At the PBE level, TaGeSi (P3<sub>2</sub>12) shows a volume of 15.5 Å³ per atom. Experimentally, unstrained CdTe (F-43m) has a volume of 34.01 Å³/atom (diffraction). At the LDA level, wurtzite CdTe (P63mc) (+1% uniaxial strain along [1-100]) shows a volume of 33.7 Å³ per atom. At the AM05 level, ordered Cd<sub>0.5</sub>Zn<sub>0.5</sub>Se (P-4m2) shows a volume of 26.1 Å³ per atom. At the MACE-MPA-0 (machine-learned potential) level, CoRuB<sub>2</sub> (P2<sub>1</sub>/m) (remark: doubtful: it relaxed to a cell whose proportions differ from the given one's by over 8%) shows a volume of 8.9 Å³ per atom. According to PBEsol, LaMnZn2 (P4/mmm) (-2.25% biaxial strain in the (001) plane) has a volume of 18.0 Å³ per atom. According to PET-MAD-S 1.6 (machine-learned potential), Sn5Si2C3 (Cm) (remark: doubtful: it relaxed to a cell whose proportions differ from the given one's by over 8%) has a volume of 20.3 Å³ per atom. At the SevenNet-l3i5+D3(BJ) (machine-learned potential) level, ordered Hf<sub>0.5</sub>Ti<sub>0.5</sub>Br<sub>4</sub> (P2) shows a volume of 30.7 Å³ per atom. According to r2SCAN, CsCl-type AlIr (under an applied pressure of 5 GPa) has a volume of 13.2 Å³ per atom. Measurements on unstrained SnWO4 (Pnna) find a volume of 13.65 Å³/atom (diffraction). According to PET-OMAD-S (machine-learned potential), α-SnWO<sub>4</sub> ((100) plane strained biaxially by -1%) has a volume of 13.4 Å³ per atom. As measured, NiO (Fm-3m) has a volume of 9.12 Å³/atom (diffraction). According to PBE, cubic NiO (remark: not the ground state) has a volume of 9.4 Å³ per atom. According to MACE-MPA-0 (machine-learned potential), MoCrB<sub>2</sub> (I-4m2) has a volume of 9.4 Å³ per atom. According to PET-OMAD-S+D3(BJ) (machine-learned potential), Ga<sub>2</sub>Sc<sub>2</sub>YN<sub>5</sub> (Imm2) (uniaxial strain ∥ [001]: -0.8%) has a volume of 10.9 Å³ per atom. According to PBEsol, SnGeSi (C2/m) ((001) plane strained biaxially by -0.5%) has a volume of 25.1 Å³ per atom. According to GFN1-xTB (tight binding), ordered NbW<sub>0.5</sub>Mo<sub>0.5</sub>S<sub>4</sub> (Pmm2) (remark: doubtful: this method may have relaxed the cell to another structure than the given one) has a volume of 16.8 Å³ per atom. According to PET-MAD-S 1.6 (machine-learned potential), zinc-blende AlP (F-43m) has a volume of 20.5 Å³ per atom. At the PBE level, ordered LiGa<sub>0.5</sub>Al<sub>0.5</sub>O<sub>2</sub> (C222<sub>1</sub>) ((001) plane strained biaxially by -1%) shows a volume of 11.0 Å³ per atom. Experimentally, BaZrO3 (Pm-3m) has a volume of 14.73 Å³/atom (diffraction). According to PBE, cubic BaZrO3 (Pm-3m) has a volume of 15.1 Å³ per atom. According to PBEsol, H<sub>2</sub>CdSiO<sub>4</sub> (Pm) has a volume of 8.2 Å³ per atom. According to SevenNet-0 (machine-learned potential), Zn<sub>3</sub>FeC<sub>4</sub> (Immm) (under an applied pressure of 4 GPa) (remark: doubtful: it relaxed to a cell whose proportions differ from the given one's by over 8%) has a volume of 9.7 Å³ per atom. According to SCAN, Co<sub>6</sub>TaTi (P4/mmm) (uniaxial strain ∥ [100]: +3%) has a volume of 11.4 Å³ per atom. According to PET-MAD-S 1.6 (machine-learned potential), NbHfC<sub>2</sub> (P4/mmm) ((100) plane strained biaxially by -0.8%) has a volume of 11.6 Å³ per atom. At the AM05 level, MoW<sub>2</sub>Nb (P2/m) ((001) plane strained biaxially by -1%) shows a volume of 15.7 Å³ per atom. According to PBE, Ni<sub>4</sub>Co<sub>8</sub>As<sub>4</sub>P (I4/m) has a volume of 11.7 Å³ per atom. Experiment gives HfN (Fm-3m) at ambient pressure a volume of 11.53 Å³/atom (diffraction). At the PBEsol level, rock-salt HfN (Fm-3m) (under an applied pressure of 1.5 GPa) shows a volume of 11.3 Å³ per atom. At the rigid-ion Morse (force field) level, ordered BaTi<sub>0.5</sub>Zr<sub>0.5</sub>O<sub>3</sub> (P4/mmm) (under an applied pressure of 6 GPa) shows a volume of 13.4 Å³ per atom. According to PBEsol, Fe<sub>7</sub>MnB<sub>4</sub> (Cmm2) has a volume of 8.6 Å³ per atom. According to MACE-MPA-0 (machine-learned potential), SnFePb<sub>2</sub>O<sub>6</sub> (P4/mmm) has a volume of 13.4 Å³ per atom. At the PBEsol level, Al<sub>6</sub>CoRu<sub>3</sub> (P3m1) (uniaxial strain ∥ [1-100]: -0.5%) shows a volume of 14.8 Å³ per atom. At the PBE level, AlBAs<sub>2</sub> (Cm) shows a volume of 18.6 Å³ per atom. According to MACE-MPA-0 (machine-learned potential), GaNi<sub>2</sub>BaSi (I4mm) has a volume of 20.5 Å³ per atom. According to PBE, LaYO3 (P3m1) has a volume of 15.3 Å³ per atom. Experiment gives Lu2O3 (I213) a volume of 13.94 Å³/atom (diffraction). At the PBE level, A-type Lu<sub>2</sub>O<sub>3</sub> (P-3m1) shows a volume of 12.7 Å³ per atom.